{"formula": "In5Ir2Sc4", "sg": "P2/m", "xc": "DFT (r2SCAN)", "volume [Å3/atom]": 21}
{"formula": "naquite (iron monosilicide)", "xc": "DFT (r2SCAN)", "volume [Å3/atom]": 11}
{"formula": "BiPr3Te2", "sg": "Cmmm", "xc": "r2SCAN+rVV10", "volume [Å3/atom]": 33}
{"formula": "CoSc2Zn", "sg": "Fm-3m", "xc": "DFT (r2SCAN)", "volume [Å3/atom]": 17}
{"formula": "HfTe3", "sg": "P21/m", "xc": "r2SCAN+rVV10", "volume [Å3/atom]": 29}
{"formula": "CuAu-I-type GaSb0.5As0.5", "xc": "r2SCAN+rVV10", "volume [Å3/atom]": 25}
{"formula": "AgHf2Re", "sg": "P4/mmm", "xc": "r2SCAN+rVV10", "volume [Å3/atom]": 18}
{"formula": "Y2CS", "sg": "R-3m", "xc": "r2SCANh", "volume [Å3/atom]": 19}
{"formula": "cubic double perovskite CrO6Sr2Ta", "xc": "r2SCAN+U", "volume [Å3/atom]": 12}
{"formula": "C-type yttrium sesquioxide", "xc": "DFT (r2SCAN)", "volume [Å3/atom]": 15, "experiment": "volume 14.81 Å³/atom (diffraction)"}
{"formula": "TaCo4Ga3", "sg": "I4/mmm", "xc": "DFT (r2SCAN)", "volume [Å3/atom]": 12}
{"formula": "Ba2PdSr3", "sg": "Cmcm", "xc": "DFT (r2SCAN)", "volume [Å3/atom]": 48}
{"formula": "Ni5VO4(BO3)2", "sg": "Pmc21", "xc": "r2SCAN+U", "volume [Å3/atom]": 9}
{"formula": "Cd3LaRh", "sg": "P2_1/m", "xc": "DFT (r2SCAN)", "volume [Å3/atom]": 23}
{"formula": "Al9Si2O16(BO3)", "sg": "Cm", "xc": "r2SCAN0", "volume [Å3/atom]": 10}
{"formula": "Cd4NaP3", "sg": "R-3m", "xc": "r2SCAN+rVV10", "volume [Å3/atom]": 22}
{"formula": "Al2Ru3Sc", "sg": "P-3m1", "xc": "DFT (r2SCAN)", "volume [Å3/atom]": 14}
{"formula": "Mg2SbN3", "sg": "C2/m", "xc": "DFT (r2SCAN)", "volume [Å3/atom]": 11}
{"formula": "Cl3LiMn", "sg": "R-3", "xc": "DFT (r2SCAN)", "volume [Å3/atom]": 21}
{"formula": "BaBiSn2", "sg": "P4/mmm", "xc": "r2SCAN+rVV10", "volume [Å3/atom]": 31}
{"formula": "O2Sc2Se", "sg": "P6_3/mmc", "xc": "DFT (r2SCAN)", "volume [Å3/atom]": 14}
{"formula": "CuFe2Li3O6", "sg": "C2/m", "xc": "r2SCAN+U", "volume [Å3/atom]": 9}
{"formula": "Ti3GeO8", "sg": "I-42m", "xc": "DFT (r2SCAN)", "volume [Å3/atom]": 10}
{"formula": "In8Pd6Sc", "sg": "R-3", "xc": "DFT (r2SCAN)", "volume [Å3/atom]": 20}